How well do first-principles methods describe Ba4OBr6 (P63mc)?

Lattice constant a
- calculated, hybrid DFT (HSE06): 10.39 Å
- calculated, DFT (PBE): 10.51 Å
- experiment: 10.301 Å (single crystal, 173 K, single-crystal X-ray diffraction)

Lattice constant c
- calculated, hybrid DFT (HSE06): 8.01 Å
- calculated, DFT (PBE): 8.077 Å
- experiment: 7.859 Å (single crystal, 173 K, single-crystal X-ray diffraction)